Simulation summary

Formula; Symmetry; System; Method; Remark; Theoretical electronic band gap [eV]; experimental value
tetragonal In3P2As(100) slab; I-4m2; 6.3 Å thick layer; HSE06@PBE; -; 1.0; -
monoclinic TaAsP; C2/m; -; PBEsol; -; 0.0; -
tetragonal PbSn4Te5(110) slab; I4/mmm; 9.7 Å thick layer; HSE06; -; 0.8; -
rock-salt LiF(001) slab; -; 4.0 Å thick layer; HSE06@PBE; -; 8.7; bulk LiF (rock salt, Fm-3m): band gap = 13.7 eV (mostly low-temperature values)
monoclinic TaV3P4; Cm; -; LDA; -; 0.0; -
O3-type NaCrS2(11-20) slab; -; 7.1 Å thick layer; PBE; doubtful: the gap is so narrow that the bands may be crossed or inverted; 0.1; -
alpha-HgI2; P42/nmc; freestanding sheet, thickness of 3 layers; HSE06@PBE; -; 2.3; bulk HgI2 (tetragonal, P42/nmc): band gap = 2.13 eV (300 K, direct)
Sn2SeS3; P-3m1; sheet, 2 layers; PBE0@PBE; -; 2.6; -
Sr4Zr2SnPbO12; P4/m; -; HSE06@PBE; -; 3.2; -
CaCd2P2; P-3m1; (11-20) surface, 4.3 Å film; PBE0@PBE; -; 2.4; bulk CaCd2P2 (P-3m1): band gap = 1.58 eV (powder, photoluminescence)
orthorhombic SnGeN2; Ima2; -; GLLB-SC; -; 1.4; -
WZrSi2; -; thin (010)-oriented layer, approximately 10 Å thick, indexed in the ordered unit cell, with V on the outermost Zr sites; r2SCAN; -; 0.0; -
tetragonal CsRbFCl(110) slab; P4mm; 12.6 Å thick layer; r2SCAN; -; 5.3; -
tetragonal BaCo2As2; I4/mmm; -; WC; -; 0.0; band gap = 0 eV (a metal, no gap)
monoclinic Na3AsS2Se2; P21; -; vdW-DF2; -; 0.4; -
ScNbO4; Pc; -; revPBE; -; 2.8; ScNbO4 (monoclinic wolframite-type, P2/c): band gap = 4.8 eV (powder, UV-vis diffuse reflectance)